Computed values

r²SCAN predicts that monoclinic Sm4N2S3 [No. 12] (300 K) has a lattice component of thermal conductivity (κl) of 7.1 W m-1 K-1, an isotope-pure lattice thermal conductivity (LTC) of 7.3 W m-1 K-1, a lattice thermal conductivity κL for 100 nm grains of 4.3 W m-1 K-1, a lattice thermal diffusivity αL of 4.4 mm²/s, a CV/V of 1.60 MJ/(m³ K) and a mode-heat-capacity-weighted average anharmonic linewidth as a percentage of frequency of 1.0.

r2SCAN+rVV10 gives 4H-SnSe2 (600 K) a lattice component of thermal conductivity (κl) of 3.4 W m-1 K-1, an isotope-pure lattice thermal conductivity (LTC) of 3.5 W m-1 K-1, a lattice thermal conductivity κL for 100 nm grains of 2.6 W m-1 K-1, a lattice thermal diffusivity αL of 2.2 mm²/s, a CV/V of 1.56 MJ/(m³ K) and a mode-heat-capacity-weighted average anharmonic linewidth as a percentage of frequency of 3.3.

r²SCAN predicts that orthorhombic PrRhO3 [No. 62] (600 K) has a lattice component of thermal conductivity (κl) of 3.5 W m-1 K-1, an isotope-pure lattice thermal conductivity (LTC) of 3.5 W m-1 K-1, a lattice thermal conductivity κL for 100 nm grains of 2.9 W m-1 K-1, a lattice thermal diffusivity αL of 1.1 mm²/s, a CV/V of 3.14 MJ/(m³ K) and a mode-heat-capacity-weighted average anharmonic linewidth as a percentage of frequency of 4.2.

r²SCAN gives CCTO (CaCu3Ti4O12) (600 K) a lattice component of thermal conductivity (κl) of 3.5 W m-1 K-1, an isotope-pure lattice thermal conductivity (LTC) of 3.8 W m-1 K-1, a lattice thermal conductivity κL for 100 nm grains of 3.3 W m-1 K-1, a lattice thermal diffusivity αL of 0.92 mm²/s, a CV/V of 3.83 MJ/(m³ K) and a mode-heat-capacity-weighted average anharmonic linewidth as a percentage of frequency of 7.4.

r2SCAN+rVV10 predicts that TlPrTe2 [R-3m] (at 300 K) has a lattice component of thermal conductivity (κl) of 1.2 W m-1 K-1, an isotope-pure lattice thermal conductivity (LTC) of 1.2 W m-1 K-1, a lattice thermal conductivity κL for 100 nm grains of 0.94 W m-1 K-1, a lattice thermal diffusivity αL of 1.1 mm²/s, a CV/V of 1.12 MJ/(m³ K) and a mode-heat-capacity-weighted average anharmonic linewidth as a percentage of frequency of 3.4.

Measurements on PbMoO4 (I41/a) find a thermal conductivity of 1.5 W/(m K) (scheelite, single crystal, 298 K). r²SCAN gives scheelite-type PbMoO4 (300 K) a lattice component of thermal conductivity (κl) of 1.3 W m-1 K-1, an isotope-pure lattice thermal conductivity (LTC) of 1.4 W m-1 K-1, a lattice thermal conductivity κL for 100 nm grains of 1.2 W m-1 K-1, a lattice thermal diffusivity αL of 0.62 mm²/s, a CV/V of 2.17 MJ/(m³ K) and a mode-heat-capacity-weighted average anharmonic linewidth as a percentage of frequency of 4.6.

r²SCAN predicts that monoclinic Ba2LaCu5S6 [No. 12] (300 K) has a κL,a of 0.90 W m-1 K-1, a κL,b of 1.6 W m-1 K-1 and a lattice thermal conductivity κl in the c direction of 0.95 W m-1 K-1.

r2SCAN+rVV10 predicts that monoclinic Sr2ZnBiP [No. 11] (300 K) has a lattice component of thermal conductivity (κl) of 1.8 W m-1 K-1, an isotope-pure lattice thermal conductivity (LTC) of 1.8 W m-1 K-1, a lattice thermal conductivity κL for 100 nm grains of 1.3 W m-1 K-1, a lattice thermal diffusivity αL of 1.4 mm²/s, a CV/V of 1.30 MJ/(m³ K) and a mode-heat-capacity-weighted average anharmonic linewidth as a percentage of frequency of 1.6.

In the lab, NdPO4 (P21/c) shows a thermal conductivity of 4.4 W/(m K) (polycrystal, 323 K) and a thermal conductivity of 3.05 W/(m K) (polycrystal, 298 K, from thermal diffusivity). r²SCAN predicts that monoclinic NdPO4 [No. 14] (300 K) has a κL,a of 4.3 W m-1 K-1, a κL,b of 3.5 W m-1 K-1 and a lattice thermal conductivity κl in the c direction of 3.9 W m-1 K-1.

r²SCAN gives orthorhombic Bi2TiO5 [No. 36] (300 K) a κL,a of 1.1 W m-1 K-1, a κL,b of 1.3 W m-1 K-1 and a lattice thermal conductivity κl in the c direction of 1.6 W m-1 K-1.

r²SCAN predicts that orthorhombic MgTaNbO6 [No. 18] (300 K) has a lattice component of thermal conductivity (κl) of 5.8 W m-1 K-1, an isotope-pure lattice thermal conductivity (LTC) of 5.8 W m-1 K-1, a lattice thermal conductivity κL for 100 nm grains of 3.7 W m-1 K-1, a lattice thermal diffusivity αL of 2.2 mm²/s, a CV/V of 2.69 MJ/(m³ K) and a mode-heat-capacity-weighted average anharmonic linewidth as a percentage of frequency of 1.5.

r2SCAN+U gives rhombohedral AlCrO3 [No. 148] (600 K) a κL,a of 13 W m-1 K-1, a κL,b of 13 W m-1 K-1 and a lattice thermal conductivity κl in the c direction of 14 W m-1 K-1.

r2SCAN+rVV10 predicts that NiS6F2 [C2/m] (at 300 K) has a κL,a of 2.9 W m-1 K-1, a κL,b of 0.84 W m-1 K-1 and a lattice thermal conductivity κl in the c direction of 0.62 W m-1 K-1.

r²SCAN predicts that ScSbO4 [Cmmm] (at 300 K) has a lattice component of thermal conductivity (κl) of 35 W m-1 K-1, an isotope-pure lattice thermal conductivity (LTC) of 35 W m-1 K-1, a lattice thermal conductivity κL for 100 nm grains of 19 W m-1 K-1, a lattice thermal diffusivity αL of 14 mm²/s, a CV/V of 2.57 MJ/(m³ K) and a mode-heat-capacity-weighted average anharmonic linewidth as a percentage of frequency of 0.94.

r²SCAN gives orthorhombic Zr3WN6 [No. 36] (300 K) a lattice component of thermal conductivity (κl) of 6.5 W m-1 K-1, an isotope-pure lattice thermal conductivity (LTC) of 6.5 W m-1 K-1, a lattice thermal conductivity κL for 100 nm grains of 4.2 W m-1 K-1, a lattice thermal diffusivity αL of 2.7 mm²/s, a CV/V of 2.43 MJ/(m³ K) and a mode-heat-capacity-weighted average anharmonic linewidth as a percentage of frequency of 1.7.

r²SCAN predicts that tetragonal MgIn2GeN4 [No. 121] (300 K) has a κL,a of 64 W m-1 K-1, a κL,b of 64 W m-1 K-1 and a lattice thermal conductivity κl in the c direction of 59 W m-1 K-1.

r²SCAN predicts that tetragonal NiSi3P4 [No. 121] (600 K) has a lattice component of thermal conductivity (κl) of 20 W m-1 K-1, an isotope-pure lattice thermal conductivity (LTC) of 21 W m-1 K-1, a lattice thermal conductivity κL for 100 nm grains of 10 W m-1 K-1, a lattice thermal diffusivity αL of 9.0 mm²/s, a CV/V of 2.26 MJ/(m³ K) and a mode-heat-capacity-weighted average anharmonic linewidth as a percentage of frequency of 0.98.

r²SCAN predicts that orthorhombic In2GeS4 [No. 62] (600 K) has a κL,a of 0.64 W m-1 K-1, a κL,b of 1.9 W m-1 K-1 and a lattice thermal conductivity κl in the c direction of 1.0 W m-1 K-1.

r2SCAN+U gives ZnIn2CrO6 [P1] (at 600 K) a lattice component of thermal conductivity (κl) of 2.7 W m-1 K-1, an isotope-pure lattice thermal conductivity (LTC) of 2.7 W m-1 K-1, a lattice thermal conductivity κL for 100 nm grains of 2.2 W m-1 K-1, a lattice thermal diffusivity αL of 0.79 mm²/s, a CV/V of 3.43 MJ/(m³ K) and a mode-heat-capacity-weighted average anharmonic linewidth as a percentage of frequency of 5.6.

r²SCAN gives NaGaO2 [R-3m] (at 600 K) a κL,a of 6.8 W m-1 K-1, a κL,b of 6.8 W m-1 K-1 and a lattice thermal conductivity κl in the c direction of 3.6 W m-1 K-1.

r2SCAN+U predicts that trigonal InCrTeO6 [No. 163] (600 K) has a lattice component of thermal conductivity (κl) of 8.0 W m-1 K-1, an isotope-pure lattice thermal conductivity (LTC) of 8.1 W m-1 K-1, a lattice thermal conductivity κL for 100 nm grains of 5.4 W m-1 K-1, a lattice thermal diffusivity αL of 2.4 mm²/s, a CV/V of 3.30 MJ/(m³ K) and a mode-heat-capacity-weighted average anharmonic linewidth as a percentage of frequency of 1.7.

r2SCAN+rVV10 predicts that cubic ordered In0.75Al0.25Sb [No. 215] (600 K) has a lattice component of thermal conductivity (κl) of 5.0 W m-1 K-1, an isotope-pure lattice thermal conductivity (LTC) of 5.0 W m-1 K-1, a lattice thermal conductivity κL for 100 nm grains of 2.6 W m-1 K-1, a lattice thermal diffusivity αL of 4.1 mm²/s, a CV/V of 1.23 MJ/(m³ K) and a mode-heat-capacity-weighted average anharmonic linewidth as a percentage of frequency of 1.9.

Experiment gives ZrS2 (P-3m1) a thermal conductivity of 2.22 W/(m K). r²SCAN gives ZrS2 [P21/m] (at 300 K) a lattice component of thermal conductivity (κl) of 9.6 W m-1 K-1, an isotope-pure lattice thermal conductivity (LTC) of 9.9 W m-1 K-1, a lattice thermal conductivity κL for 100 nm grains of 5.8 W m-1 K-1, a lattice thermal diffusivity αL of 5.3 mm²/s, a CV/V of 1.81 MJ/(m³ K) and a mode-heat-capacity-weighted average anharmonic linewidth as a percentage of frequency of 1.0.

r²SCAN predicts that orthorhombic Dy2HfS5 [No. 62] (300 K) has a κL,a of 2.6 W m-1 K-1, a κL,b of 3.5 W m-1 K-1 and a lattice thermal conductivity κl in the c direction of 3.4 W m-1 K-1.

r2SCAN+rVV10 gives Cs2Ag2HfS4 [C222] (at 300 K) a κL,a of 0.72 W m-1 K-1, a κL,b of 0.46 W m-1 K-1 and a lattice thermal conductivity κl in the c direction of 0.86 W m-1 K-1.

r2SCAN+U gives orthorhombic ErCoO3 [No. 62] (300 K) a κL,a of 12 W m-1 K-1, a κL,b of 11 W m-1 K-1 and a lattice thermal conductivity κl in the c direction of 11 W m-1 K-1.

r2SCAN+rVV10 gives monoclinic Sr2SnSbAs [No. 11] (600 K) a lattice component of thermal conductivity (κl) of 0.95 W m-1 K-1, an isotope-pure lattice thermal conductivity (LTC) of 0.95 W m-1 K-1, a lattice thermal conductivity κL for 100 nm grains of 0.75 W m-1 K-1, a lattice thermal diffusivity αL of 0.78 mm²/s, a CV/V of 1.21 MJ/(m³ K) and a mode-heat-capacity-weighted average anharmonic linewidth as a percentage of frequency of 4.4.

r²SCAN gives orthorhombic Mg2GeSiN4 [No. 31] (600 K) a lattice component of thermal conductivity (κl) of 27 W m-1 K-1, an isotope-pure lattice thermal conductivity (LTC) of 28 W m-1 K-1, a lattice thermal conductivity κL for 100 nm grains of 14 W m-1 K-1, a lattice thermal diffusivity αL of 8.2 mm²/s, a CV/V of 3.28 MJ/(m³ K) and a mode-heat-capacity-weighted average anharmonic linewidth as a percentage of frequency of 0.96.

r²SCAN gives monoclinic ScOF [No. 14] (600 K) a lattice component of thermal conductivity (κl) of 3.5 W m-1 K-1, an isotope-pure lattice thermal conductivity (LTC) of 3.5 W m-1 K-1, a lattice thermal conductivity κL for 100 nm grains of 3.2 W m-1 K-1, a lattice thermal diffusivity αL of 1.1 mm²/s, a CV/V of 3.16 MJ/(m³ K) and a mode-heat-capacity-weighted average anharmonic linewidth as a percentage of frequency of 4.3.

r²SCAN gives Ba4HfO6 [R-3c] (at 300 K) a κL,a of 2.0 W m-1 K-1, a κL,b of 2.0 W m-1 K-1 and a lattice thermal conductivity κl in the c direction of 3.0 W m-1 K-1.

r2SCAN+rVV10 gives GaAs [P42/mnm] (at 600 K) a κL,a of 8.3 W m-1 K-1, a κL,b of 8.3 W m-1 K-1 and a lattice thermal conductivity κl in the c direction of 13 W m-1 K-1.

r²SCAN predicts that zircon-type TaBO4 (600 K) has a κL,a of 18 W m-1 K-1, a κL,b of 18 W m-1 K-1 and a lattice thermal conductivity κl in the c direction of 21 W m-1 K-1.